formula  symmetry  method  remark  calculated bandgap energy [eV]  lab value
Co2 O7 P2  P2_1/c  r2SCAN+U  -  3.75  -
Mn1 O11 P4  P2_1/c  r2SCAN+U  -  4.53  -
P1 Pd1 S1  Pbcn  HSE06  -  1.81  optical gap = 1.38 eV (single crystal, 298 K, optical transmission)
Cu1 Fe1 O3  R-3  r2SCAN+U  -  0.75  -
rock-salt MgTe  -  HSE06  -  1.08  MgTe (phase not stated): band gap = 3.49 eV
Ta1 Te4 Zr1  P-3m1  r2SCAN+rVV10  -  0.00  -
Ca5Y3Mn3Ti5O24  P1  HSE06  -  2.69  -
Nb3 O8 V1  Cm  HSE06  -  0.48  -
Pr2 S8 Si2 Sn1  Cc  HSE06  4f levels left out  2.88  -
Y2OSe2  C2/m  HSE06  -  2.55  -
Sr1 Te2  I4/mcm  HSE06  -  0.91  -
Ba1 Ga4 Se7  Pc  HSE06  -  2.56  band gap = 2.73 eV
Ga1 O3 Sc1  P6_3/mmc  r2SCAN  -  3.55  -
Ca2OI2  Ibam  HSE06  -  4.53  -
Bi4 Hg3 Sb2  P-1  HSE06 with spin-orbit coupling  -  0.00  -
Ca2YBiO6  R3  HSE06  -  3.81  -
Cl4 K1 O1 Ta1  C2  HSE06  -  4.32  -
Ag1 Al1 S4 Zn2  I-4  r2SCAN  -  2.31  -
Bi3 S2 Se1  P-3m1  HSE06  -  0.00  -
In1 Rb1 Te2  I4/mcm  GW (G0W0@r2SCAN)  -  2.46  -
Ga1 Na1 P1  P-3m1  HSE06  -  0.00  -
CuInTe2  I-42d  HSE06 with spin-orbit coupling  -  0.77  band gap = 0.95 eV
RbAlO2  Fd-3m  HSE06  -  5.09  -
AuBe5-type HfNi5  -  OFR2  -  0.00  -
ordered Sc0.25Ga0.75N  Cm  HSE06  -  3.39  -
H9 Ni2 Sr3  I4/mmm  r2SCAN  -  0.00  -
Cd2 Se1 Te2 Zn1  Cmc2_1  HSE06+D3  -  1.85  -
In1 Si1 Te3  P-31m  HSE06  -  0.95  -
alpha-Nd2S3  -  HSE06+D3  4f levels left out  1.39  Nd2S3 (phase not stated): band gap = 2.65 eV
Al2 Ca3 O6  C2/m  HSE06  -  5.22  -
Mg1 O5 V2  Cmcm  HSE06  -  3.84  -
Sn3Se4  R-3m  HSE06  -  0.00  -